First-principles data

formula, symmetry, case, measured, method, remark, result
RbCr₅S₈, No. 12, -, "a = 17.835, b = 3.452, c = 8.654 Å (diffraction, on the paper's own axes)", DFT-r2SCAN, -, lattice constant a 18.01 Å; lattice constant b 3.498 Å; lattice constant c 8.769 Å; density 3.749 g/cm³; mean distance to the nearest neighbour 2.446 Å; β of the conventional cell 105.2 °
HgO, P3221, +2% uniaxial strain along [11-20], "unstrained HgO (trigonal, P3121): a = 3.577, c = 8.681 Å", HSE06+D3, doubtful: two programs disagree under rev-vdW-DF2, lattice constant a 3.676 Å; lattice constant c 8.828 Å; mean distance to the nearest neighbour 2.030 Å; shortest distance from O to its first shell of neighbours 2.029 Å; longest distance from O to its first shell of neighbours 2.030 Å
VSnO₄, No. 109, spin-parallel state, -, DFT-PBEsol, -, lattice constant a 6.539 Å; lattice constant c 6.155 Å; density 5.896 g/cm³; mean distance to the nearest neighbour 1.939 Å
GdMn₂Si₂, No. 139, (001) in-plane biaxial strain of -0.8%, "unstrained GdMn2Si2 (I4/mmm): a = 3.948, c = 10.468 Å (powder X-ray diffraction)", DFT-PBEsol, -, lattice constant a 3.827 Å; lattice constant c 10.33 Å; density 7.098 g/cm³; mean distance to the nearest neighbour 2.462 Å; shortest distance from Si to its first shell of neighbours 2.333 Å; longest distance from Si to its first shell of neighbours 2.494 Å
Nb₃VSe₁₀, No. 6, -, -, r2SCAN+D3(BJ), -, lattice constant a 8.136 Å; lattice constant b 4.909 Å; lattice constant c 8.965 Å; density 5.193 g/cm³; mean distance to the nearest neighbour 2.371 Å; β of the conventional cell 91.43 °
As₄Te₅, No. 11, under an applied pressure of 1 GPa, -, HSE06+D3, -, lattice constant a 7.812 Å; lattice constant b 8.563 Å; lattice constant c 8.543 Å; density 5.565 g/cm³; mean distance to the nearest neighbour 2.566 Å; shortest distance from As to its first shell of neighbours 2.485 Å
Nb₂V₂Pt, No. 10, -, -, DFT-r2SCAN, -, lattice constant a 5.229 Å; lattice constant b 4.400 Å; lattice constant c 6.879 Å; density 10.34 g/cm³; mean distance to the nearest neighbour 2.647 Å; β of the conventional cell 101.5 °
Fe₃CoAl₄, No. 123, -, -, DFT-PBEsol, -, lattice constant a 2.838 Å; lattice constant c 11.37 Å; density 6.065 g/cm³; mean distance to the nearest neighbour 2.458 Å; shortest distance from Co to its first shell of neighbours 2.460 Å; longest distance from Co to its first shell of neighbours 2.460 Å
1T'-TaTe₂, No. 12, (100) in-plane biaxial strain of +3%, "TaTe2 (C2/m): a = 14.76, b = 3.63, c = 9.32 Å (X-ray diffraction at room temperature, on the paper's own axes); unstrained TaTe2 (monoclinic, C2/m): density 9.4 g/cm³ (298 K)", r2SCAN+D3(BJ), -, lattice constant a 14.57 Å; lattice constant b 3.771 Å; lattice constant c 9.727 Å; density 8.829 g/cm³; mean distance to the nearest neighbour 2.743 Å; shortest distance from Ta to its first shell of neighbours 2.666 Å
AlB2-type NbB2, P6/mmm, -, "a = 3.1, c = 3.264 Å (C32, Nb-rich), density 6.98 g/cm³ (hexagonal)", DFT-r2SCAN, -, lattice constant a 3.101 Å; lattice constant c 3.325 Å; density 6.866 g/cm³; mean distance to the nearest neighbour 2.008 Å
NbWSe₅, No. 11, (100) in-plane biaxial strain of +0.8%, -, r2SCAN+rVV10, -, lattice constant a 9.411 Å; lattice constant b 3.474 Å; lattice constant c 10.33 Å; density 7.181 g/cm³; mean distance to the nearest neighbour 2.512 Å; shortest distance from W to its first shell of neighbours 2.510 Å
Ti₆Al₂O, No. 164, -, -, DFT-r2SCAN, -, lattice constant a 5.783 Å; lattice constant c 4.678 Å; density 4.378 g/cm³; mean distance to the nearest neighbour 2.259 Å
Ni₃Sb, No. 194, -, -, DFT-r2SCAN, -, lattice constant a 5.233 Å; lattice constant c 4.237 Å; density 9.844 g/cm³; mean distance to the nearest neighbour 2.565 Å; shortest distance from Sb to its first shell of neighbours 2.617 Å; longest distance from Sb to its first shell of neighbours 2.625 Å
Ta₅Al, No. 65, uniaxial [010] strain of +1.5%, -, DFT-r2SCAN, -, lattice constant a 4.508 Å; lattice constant b 13.83 Å; lattice constant c 3.420 Å; density 14.51 g/cm³; mean distance to the nearest neighbour 2.819 Å; shortest distance from Ta to its first shell of neighbours 2.807 Å
HfWSi2C4, P3m1, P3m1 order with 20% unlike pairs, -, DFT-r2SCAN, -, lattice constant a 3.208 Å; lattice constant c 11.02 Å; density 7.883 g/cm³; mean distance to the nearest neighbour 1.954 Å
CsCuF₆, No. 148, -, -, DFT-HSE06, -, lattice constant a 7.894 Å; lattice constant c 7.972 Å; density 3.595 g/cm³; mean distance to the nearest neighbour 1.932 Å; shortest distance from F to its first shell of neighbours 1.752 Å; longest distance from F to its first shell of neighbours 1.752 Å
VPt₂S₆, No. 164, under an applied pressure of 4 GPa, -, rev-vdW-DF2, -, lattice constant a 3.482 Å; lattice constant c 14.43 Å; density 6.943 g/cm³; mean distance to the nearest neighbour 2.382 Å; shortest distance from Pt to its first shell of neighbours 2.370 Å; longest distance from Pt to its first shell of neighbours 2.377 Å
Hf₃CN₂, No. 12, -, -, DFT-r2SCAN, -, lattice constant a 16.71 Å; lattice constant b 3.224 Å; lattice constant c 5.586 Å; density 13.47 g/cm³; mean distance to the nearest neighbour 2.257 Å
Rb₃IrH₆, No. 225, under an applied pressure of 3 GPa, -, DFT-r2SCAN, -, lattice constant a 8.427 Å; density 5.046 g/cm³; mean distance to the nearest neighbour 2.023 Å; mean distance from the Ir site to its 6 nearest neighbours 1.666 Å
NaCl-type KBr, -, uniaxial [111] strain of +1.5%, "unstrained KBr (NaCl type, Fm-3m): density 2.75 g/cm³ (293 K, X-ray); unstrained KBr (cubic, Fm-3m): a = 6.57 Å", DFT-PBEsol, -, lattice constant a 6.566 Å; density 2.793 g/cm³; mean distance to the nearest neighbour 3.283 Å; shortest distance from Br to its first shell of neighbours 3.283 Å; longest distance from Br to its first shell of neighbours 3.283 Å; mean transverse strain -0.523 %
C₄H₁₀N₂S₄, No. 14, under an applied pressure of 8 GPa, -, r2SCAN+D3(BJ), "doubtful: the k-mesh, or the interpolation on it, may be too coarse", lattice constant a 3.023 Å; lattice constant b 9.672 Å; lattice constant c 11.79 Å; density 2.072 g/cm³; change in volume -29.69 %
ordered PbCd₀.₅Zn₀.₅Se₂, No. 156, -, -, DFT-HSE06, -, lattice constant a 4.267 Å; lattice constant c 16.20 Å; density 5.900 g/cm³; mean distance to the nearest neighbour 2.701 Å
In₅As₃S₃, No. 25, (010) in-plane biaxial strain of +1.2%, -, DFT-HSE06, -, lattice constant a 4.240 Å; lattice constant b 12.48 Å; lattice constant c 6.082 Å; density 4.617 g/cm³; mean distance to the nearest neighbour 2.520 Å; shortest distance from S to its first shell of neighbours 2.394 Å
CsEuTe2, P63/mmc, -, -, DFT-PBEsol, -, lattice constant a 4.599 Å; lattice constant c 17.45 Å; density 5.613 g/cm³; mean distance to the nearest neighbour 3.302 Å; shortest distance from Cs to its first shell of neighbours 3.767 Å; longest distance from Cs to its first shell of neighbours 3.767 Å
V₅Ge₃, No. 193, (0001) in-plane biaxial strain of -1.5%, "unstrained V5Ge3 (D8_8 type, P63/mcm): a = 7.273, c = 4.958 Å (hot-pressed specimen with 40 at-% Ge, X-ray diffraction)", DFT-r2SCAN, doubtful, lattice constant a 7.154 Å; lattice constant c 4.966 Å; density 7.131 g/cm³; mean distance to the nearest neighbour 2.458 Å; shortest distance from Ge to its first shell of neighbours 2.450 Å; longest distance from Ge to its first shell of neighbours 2.935 Å
γ-glycine (C₂H₅NO₂), -, -, "a = 6.982, c = 5.475 Å (100 K, diffraction)", HSE06+D3, -, lattice constant a 6.979 Å; lattice constant c 5.449 Å; density 1.627 g/cm³; mean distance to the nearest neighbour 1.118 Å; shortest distance from H to its first shell of neighbours 1.031 Å; longest distance from H to its first shell of neighbours 1.090 Å
C₆H₃I₂NO₃, No. 2, -, "a = 7.975, b = 8.095, c = 8.139 Å (single crystal, 120 K, single-crystal X-ray diffraction, on the paper's own axes)", HSE06+D3, -, lattice constant a 8.113 Å; lattice constant b 8.239 Å; lattice constant c 8.351 Å; density 2.861 g/cm³; mean distance to the nearest neighbour 1.305 Å
In₃Ga₄PAs₆, No. 8, -, -, DFT-r2SCAN, -, lattice constant a 17.98 Å; lattice constant b 4.113 Å; lattice constant c 10.08 Å; density 5.308 g/cm³; mean distance to the nearest neighbour 2.469 Å; β of the conventional cell 112.1 °
Ba2Ir3O8, C2/m, +2.4% biaxial strain in the (001) plane, -, DFT-r2SCAN, -, lattice constant a 12.22 Å; lattice constant b 6.627 Å; lattice constant c 5.376 Å; density 8.041 g/cm³; mean distance to the nearest neighbour 2.100 Å; shortest distance from Ir to its first shell of neighbours 1.997 Å
C2H6N10S2, P-1, -, -, rVV10, -, lattice constant a 5.477 Å; lattice constant b 5.824 Å; lattice constant c 7.076 Å; density 1.831 g/cm³; mean distance to the nearest neighbour 1.267 Å
BaCrS₂, No. 129, (001) in-plane biaxial strain of -3%, -, DFT-PBEsol, -, lattice constant a 4.398 Å; lattice constant c 9.030 Å; density 4.820 g/cm³; mean distance to the nearest neighbour 2.534 Å; shortest distance from Cr to its first shell of neighbours 2.344 Å; longest distance from Cr to its first shell of neighbours 2.354 Å
BiSbSe₂Te, No. 166, -, -, HSE06+D3, -, lattice constant a 4.156 Å; lattice constant c 59.71 Å; density 6.874 g/cm³; mean distance to the nearest neighbour 2.884 Å